{"formula": "BaHgSe2", "sg": "Pmc21", "xc": "SCAN", "cell parameter a [angstrom]": 4.402, "b-axis lattice constant [angstrom]": 14.989, "c-axis lattice parameter [angstrom]": 7.656, "experimental value": "a = 4.358, b = 14.881, c = 7.59 Å (153 K, diffraction, on the paper's own axes)"}